First-principles data

Formula  Symmetry  Case  Functional  Remark  Result  expt.
SnGe4C  P3m1  -  DFT (PBEsol)  without LO-TO splitting  highest phonon wavenumber at q = 0 (without LO–TO splitting) 604 cm^-1  -
AgCuAl2Te4  I-42m, No. 121  -  PET-OMat-S+D3(BJ) (machine-learned potential)  -  mean atomic volume 28.4 Å^3/atom  -
monoclinic barium bismuthate  C2/m, No. 12  -  DFT (PBEsol)  -  lowest zone-center optical phonon frequency (negative if imaginary) 49.35 cm^-1  -
cesium silver indium chloride double perovskite  Fm-3m, No. 225  on the lattice of Cs2AgBiCl6  HSE06@PBE  -  calculated energy gap 2.39 eV  -
NiPdSi4  P4/mmm, No. 123  -  r2SCAN meta-GGA  doubtful: the cell and its end members may not have kept one structure  enthalpy of mixing ΔH_mix from the Fm-3m end members NiSi2 and PdSi2 15.22 meV/atom  -
ordered Ga2Si0.5Ge1.5O7  R-3m, No. 166  -  r2SCAN+D3(BJ)  -  m_h* (harmonic average over directions) 1.259 mₑ  -
Si2SeS3  C2  -  r2SCAN meta-GGA  -  polycrystalline longitudinal elastic wave velocity v_l 4.530 km s⁻¹; transverse acoustic velocity v_T in polycrystalline form 2.750 km s⁻¹; Θ_D (elastic) 316.5 K  -
NaLaYAg  P4mm  -  r2SCAN meta-GGA  -  formation energy -0.01 eV atom⁻¹  -
Zr2RuRh  Fm-3m, No. 225  -  r2SCAN meta-GGA  -  bulk elastic modulus 184 GPa  -
Tl2SeSO5  P1  -  HSE06 hybrid DFT  -  lowest zone-center optical phonon frequency (negative if imaginary) 26.62 cm^-1  -
B2 PdAl  Pm-3m  -  AM05  -  average DOS within approximately ±0.2 eV of the Fermi level 0.316 states/eV per atom; avg. Fermi velocity v_F 10.42 10⁵ m/s  -
ordered AlP0.25As0.25Sb0.5  I-42m, No. 121  -  DFT (PBEsol)  -  calculated energy gap 0.61 eV  -
LaGe2NbO8  I-4, No. 82  -  r2SCAN meta-GGA  doubtful  electron band mass 1.95 mₑ  -
Ag2ZnPbS2Te2  Fmm2, No. 42  -  DFT-LDA  -  lowest zone-center optical phonon frequency (negative if imaginary) 35.72 cm^-1  -
Ni3PdAg  C2/c, No. 15  -  HSE06 hybrid DFT  -  average DOS within approximately ±0.4 eV of the Fermi level 0.269 states/eV per atom; spin polarization around the Fermi energy -16.01 %; max. atomic spin moment m_s 1.058 Bohr magnetons  -
CoBi2O6  P-31m, No. 162  -  PBEsol+SOC  -  average DOS within approximately ±0.2 eV of the Fermi level 0.373 states/eV per atom; max. atomic spin moment m_s 2.610 Bohr magnetons; maximum absolute site-resolved orbital moment m_orb 0.159 Bohr magnetons  -
N (nitrogen)  C2/c, No. 15  at 2 GPa  rVV10  without LO-TO splitting  highest phonon wavenumber at q = 0 (without LO–TO splitting) 2322 cm^-1  N2 (Pa-3) at ambient pressure: highest zone-centre phonon = 2328 cm⁻¹ (Raman)
Al4NP2As  Pmm2, No. 25  -0.5% uniaxial strain along [001]  r2SCAN meta-GGA  doubtful  ε_s 11.4  -
In2GaAl3P6  P3m1, No. 156  -  PET-OMat-S (machine-learned potential)  -  elastic modulus C44 34.33 GPa; Poisson's ratio (Hill) 0.265; estimated Vickers hardness (empirical correlation) 6.022 GPa; polycrystalline longitudinal elastic wave velocity v_l 6.007 km s⁻¹; transverse acoustic velocity v_T in polycrystalline form 3.395 km s⁻¹; Θ_D (elastic) 397.4 K  -
L11 PtPd  -  -  r2SCAN meta-GGA  -  elastic modulus C13 176.1 GPa; elastic modulus C33 326.8 GPa; elastic modulus C44 42.83 GPa; Poisson's ratio (Hill) 0.384; polycrystalline longitudinal elastic wave velocity v_l 4.322 km s⁻¹; transverse acoustic velocity v_T in polycrystalline form 1.876 km s⁻¹  -
AgBC4P2N2  Cmm2, No. 35  -  MS0  doubtful  electron band mass 2.59 mₑ  -
CrCu3Te2Se2  Cmm2, No. 35  -  MS-B86bl  -  mean atomic volume 24.0 Å^3/atom  -
TiSi3C4  Pmm2  -  PET-MAD-S 1.6 (machine-learned potential)  -  mean atomic volume 11.0 Å^3/atom  -
CrCoNi2  P4/mmm, No. 123  on the lattice of CrCoPt2  MACE-MPA-0 (machine-learned potential)  without LO-TO splitting  highest phonon wavenumber at q = 0 (without LO–TO splitting) 165 cm^-1  -